MS1 gives NaLi2Se9 in Imm2 (remark: doubtful: it includes the strain energy of another functional's geometry) an enthalpy of formation of -0.39 eV per atom.

PET-MAD-S 1.6 (machine-learned potential) predicts that Cr2Co in Fd-3m (-1% (111) biaxial strain) has an atomic volume of 11.0 Å³ per atom.

vdW-DF3-opt2 gives NbRu5Al4 in P4/mmm an electronic density of states near the Fermi level (within about 0.2 eV) of 0.626 states/eV per atom.

HSE06 gives Ag4Zn2InGa in Cmmm (uniaxially strained by +1.5% along [001], zero transverse strain) (remark: without LO-TO splitting) a highest optical phonon frequency at Γ of 158 cm^-1.

PET-OMAD-S+D3(BJ) (machine-learned potential) gives CaMgPCl in R-3m a Hill shear modulus of 24.66 GPa, a Young's modulus (Voigt–Reuss–Hill average) of 61.41 GPa, a c11 of 95.11 GPa, a c12 of 38.86 GPa, a c13 of 26.86 GPa and a c33 of 36.39 GPa.

PBEsol gives MgCdHgTe3 in Cm an enthalpy of formation of -0.44 eV per atom.

PBEsol gives GaAlN2 in Cm (+2.25% uniaxial strain along [100]) a lowest zone-center optical phonon frequency (negative if imaginary) of 151.3 cm^-1, a mean electronic dielectric constant ε_∞ of 5.222 and a direction-averaged n(0) of 2.285. In experiments on Al0.5Ga0.5N (alloy, P63mc), the electronic permittivity is 4.4 (film, in the basal plane, infrared ellipsometry).

r2SCAN gives Ba6S5Te in C2/m a lowest zone-center optical phonon frequency (negative if imaginary) of 61.86 cm^-1, a mean electronic dielectric constant ε_∞ of 4.575 and a direction-averaged n(0) of 2.139.

MACE-MPA-0 (machine-learned potential) predicts that Cr4In in P-1 has an atomic volume of 13.7 Å³ per atom.

MACE-MPA-0 (machine-learned potential) gives orthorhombic tridymite (SiO2) in C2221 (at 4.5 GPa) an atomic volume of 13.4 Å³ per atom. When SiO2 (C2221) at ambient pressure is measured, the volume is 15.08 Å³/atom (diffraction).

LDA gives ordered Hf0.25Zr0.75H2 in I4/mmm an electronic density of states near the Fermi level (within about 0.4 eV) of 0.210 states/eV per atom and a formation energy referenced to the I4/mmm phases of ZrH2 and HfH2 of -1.609 meV/atom.

MACE-MPA-0 (machine-learned potential) predicts that ScZnGaIn in Pmmm has a Hill shear modulus of 40.85 GPa, a Young's modulus (Voigt–Reuss–Hill average) of 102.7 GPa, a ν (Hill average) of 0.257, a longitudinal sound speed in the polycrystalline material of 4.391 km/s, a shear sound speed (polycrystalline) of 2.511 km/s and a Debye temperature (elastic) of 311.9 K.

PBEsol predicts that SrTiPt in P4/nmm has a B_0 of 56 GPa.

BLYP gives GaB2NP2 in P3m1 an enthalpy of formation of -0.39 eV per atom.

PET-OMat-S (machine-learned potential) gives IrPtSn4 in P4/mmm (+1.6% (001) biaxial strain) (remark: without LO-TO splitting) a highest optical phonon frequency at Γ of 166 cm^-1.

PET-OMat-S (machine-learned potential) predicts that Cr7Ir in I4/mmm has a B_0 of 208 GPa.

HSE06 gives ordered PbGe0.5Sn0.5 in P3m1 (-0.8% (0001) biaxial strain) a computed electronic band gap of 0.00 eV.

HSE06 gives PbZn4SSe4 in R3m an atomic volume of 25.0 Å³ per atom.

PET-OMat-S (machine-learned potential) gives TiV2Mo in F-43m a B_0 of 160 GPa.

evGW0@r2SCAN gives tetragonal SiS2 in I-42d a computed electronic band gap of 4.81 eV.

LDA predicts that WMoIrNi in Pmmm has an electronic density of states near the Fermi level (within about 0.2 eV) of 0.675 states/eV per atom and a mean Fermi velocity ⟨v_F⟩ of 4.262 10⁵ m/s.

HSE12s predicts that SrAg5Zn in I-4m2 has a computed electronic band gap of 0.00 eV.

r2SCAN+rVV10 gives Hf2WSe4Te2 in P3m1 a lowest zone-center optical phonon frequency (negative if imaginary) of 18.78 cm^-1.

PBEsol gives Ti7Ir in Pm-3 (remark: without LO-TO splitting) a highest optical phonon frequency at Γ of 298 cm^-1.

HSE06 gives Si2Ge3C in Imm2 (+1% biaxial strain in (001), no Poisson relaxation) an E_strained − E_unstrained of 2.699 meV/atom and a mean in-plane stress (negative in compression) of 2.375 GPa.

PBEsol gives MnFePt2Ni8 in C2/m a total magnetic moment per atom of 0.99 μB/atom.

PBEsol gives LiSmS2 in R-3m (+3.38% shear deformation between [0001] and [11-20]) (remark: without LO-TO splitting) a highest optical phonon frequency at Γ of 272 cm^-1.

r2SCAN gives MgSO4 in I-4 (uniaxially strained by +1% along [001], zero transverse strain) a computed electronic band gap of 6.38 eV.

r2SCAN predicts that LuPd2Ag in P4/mmm (remark: without LO-TO splitting) has a highest optical phonon frequency at Γ of 173 cm^-1.

AM05 predicts that AuRh3 in P-6m2 has an enthalpy of formation of 0.15 eV per atom.

HSE06 predicts that SrAg2Al3 in P6/mmm (at the lattice parameters of SrPd2Al3) has an electronic density of states near the Fermi level (within about 0.2 eV) of 0.255 states/eV per atom.

MACE-MPA-0 (machine-learned potential) gives TiTa3C2P2 in P3m1 an enthalpy of formation of -0.85 eV per atom.